First-principles data

1. Bi4In8Ga4O21 [Cm], wavelength: 633, thickness: 10: r2SCAN meta-GGA polarization contrast in reflectance at 633 nm 10 points, volume-normalized absorption cross-section of a small spherical particle in water, averaged over λ = 400–700 nm 14.0 μm² per μm³, volume-normalized absorption cross-section of a small spherical particle in water, averaged over λ = 700–1350 nm 30.0 μm² per μm³, mean interband contribution to Im ε between 800 and 2500 nm 1.0
2. Bi1 Nb1 O6 Rb2 [No. 225]: G0W0 from r2SCAN G₀W₀ conduction-band complexity factor 2.9, minimum eigenvalue of the G0W0 electron effective mass tensor 0.26 m0, maximum eigenvalue of the G0W0 electron effective mass tensor 0.26 m0, assured G₀W₀ conduction-band complexity factor 2.9, assured G0W0 electron DOS effective mass 0.54 m0
3. Zn11Se10 [P-4m2]: r2SCAN+rVV10 E_f -0.73 eV atom⁻¹
4. BeTe (beryllium telluride) [No. 216]: HSE06 hybrid DFT calculated smallest direct band-gap energy Eg,dir 4.49 eV, calculated band gap in the presence of spin-orbit coupling 2.38 eV [experimental value: smallest direct gap = 4.1 eV (298 K), band gap = 2.8 eV (zinc blende, 300 K, indirect, optical reflection)]
5. orthorhombic rhodium germanide: anisotropic Eliashberg theory in PBEsol anisotropic Eliashberg Tc 2.4 K [experimental value: superconducting temperature = 0.96 K]
6. As1 B2 P1 [No. 33]: Boltzmann equation in r2SCAN Wigner coherence term as a fraction of the total lattice thermal conductivity at 300 K (r2SCAN, Boltzmann transport) 0.05 %, anisotropy factor κ_lat(max)/κ_lat(min) at T = 300 K from the BTE with the r2SCAN meta-GGA 1.10, worst-direction phonon thermal conductivity kph at 300 K (Boltzmann transport, r2SCAN) 202.94 W/(m·K), mean phonon Γ/ω at 300 K (r2SCAN BTE) 0.12 %, r2SCAN direction-averaged lattice thermal conductivity κL at 300 K 214.0 W/(m·K)
7. B1 Mo1 O4 [No. 141], temperature: 300: r2SCAN+U relative weight of four-phonon processes in the scattering of heat-conducting phonons at 300 K (r2SCAN+U Boltzmann transport) 3.3 %, r2SCAN+U BTE phonon MFP at 50% thermal conductivity accumulation at 300 K 115.6 nm
8. Be6 Fe8 Os1 Si9 [No. 65]: r2SCAN meta-GGA ρ_calc 6.56 g/cm^3, energy above the convex hull of competing phases 58 meV atom⁻¹, cohesive energy 4.84 eV atom⁻¹, total density of states (TDOS) at EF 0.07 per eV per atom
9. Au1 Ca1 Cu4 [No. 216]: r2SCAN meta-GGA intermediate-to-maximum principal plasma frequency ratio 1, solar absorptivity of a planar surface 33 %, visible light transmission (VLT) at 10 nm film thickness 32 %, plasmonic quality factor −ε1/ε2 at 633 nm 0.46, optical reflectance for 633 nm light 60 %, polarization contrast in reflectance at 633 nm 0 points
10. LiMgNb3O6 [P6322]: r2SCAN meta-GGA ρ_calc 5.82 g/cm^3, cohesive energy 6.30 eV atom⁻¹
11. W6ReIr [Pm-3]: r2SCAN meta-GGA magnetic moment 0.00 μ_B/atom
12. Hg1 S4 Se4 Zn7 [No. 111]: r2SCAN meta-GGA cell volume per atom 21.8 Å3/atom
13. HfGe2 (hafnium digermanide) [No. 70]: r2SCAN meta-GGA ρ_calc 10.19 g/cm^3, energy above the convex hull of competing phases 48 meV atom⁻¹, cohesive energy 5.14 eV atom⁻¹, total density of states (TDOS) at EF 0.32 per eV per atom
14. GeTe (germanium telluride) [No. 186], carriers: holes: HSE06 with spin-orbit coupling where it matters, at 300 K m*_DOS,h (HSE06) 0.56 m0
15. SrV2O6 (strontium metavanadate) [No. 12]: r2SCAN meta-GGA ρ_calc 3.43 g/cm^3, energy above the convex hull of competing phases 18 meV atom⁻¹, cohesive energy 5.93 eV atom⁻¹
16. Mg1 Pd1 Sr4 [No. 216]: r2SCAN meta-GGA ρ_calc 3.49 g/cm^3, energy above the convex hull of competing phases 18 meV atom⁻¹, cohesive energy 2.42 eV atom⁻¹, total density of states (TDOS) at EF 0.71 per eV per atom
17. NiAs-type magnesium telluride [No. 194]: AMSET without the carriers' screening of phonons (r2SCAN's bands fitted to HSE06's, with spin-orbit coupling) AMSET hole drift mobility at T = 600 K 11 cm²/(V s), p-type PF_max (AMSET, 600 K) 9.8 μW/(cm K²), thermoelectric power from AMSET for 10¹⁹ holes/cm³ at 600 K 386 uV/K, peak p-type ZT at 600 K with an assumed lattice thermal conductivity 0.38, second-best-axis μp at 600 K computed with AMSET 6 cm²/(V s), Fröhlich scattering rate for holes in the pristine material at 600 K 217.9 per ps
18. Mo1 O9 Te3 [No. 159]: DD-r2SCANH with spin-orbit coupling calculated VBM–CBM gap 3.96 eV
19. Ca1 O12 Ta2 Ti2 Zn2 [No. 148]: HSE06 hybrid DFT calculated smallest direct band-gap energy Eg,dir 5.36 eV, calculated band gap in the presence of spin-orbit coupling 5.31 eV, ρ_calc 6.11 g/cm^3, energy above the convex hull of competing phases 28 meV atom⁻¹
20. Mo1 W1 [No. 65]: r2SCAN meta-GGA magnetic moment 0.00 μ_B/atom
21. AgBO2 [Cc]: r2SCAN meta-GGA E_f -1.62 eV atom⁻¹
22. manganochromite (manganese chromite), element: Cr: harmonic phonons (r2SCAN+U, with PBEsol+U's Born charges) 1D u_rms(Cr) at 0 K (r2SCAN+U) 0.0355 angstrom, 1D u_rms(Cr) at 298 K (r2SCAN+U) 0.057 angstrom
23. Al1 B2 Fe5 [No. 140]: r2SCAN meta-GGA highest magnetic moment on any atom 2.56 Bohr magnetons, magnetic polarization J 1.63 T, unsigned degree of spin polarisation at EF 18 %, magnetic energy difference ΔE = E_other − EFM (lowest-energy other order) 65 meV per magnetic atom
24. Hf1 In6 O12 Y1 [No. 148]: r2SCAN meta-GGA r2SCAN electron-phonon resistivity at 300 K in the lowest-resistivity direction 28.13 μΩ·cm, ρ_max/ρ_min over crystal directions in r2SCAN 1.22, resistivity due to phonon scattering at 77 K, calculated with Ziman's formula 1.59 μΩ·cm, temperature coefficient of the phonon-limited resistivity at 300 K in r2SCAN 0.478 % per K, r2SCAN Drude scattering time τ at 300 K 23.3 fs, intraband plasma energy at the r2SCAN level 2.57 eV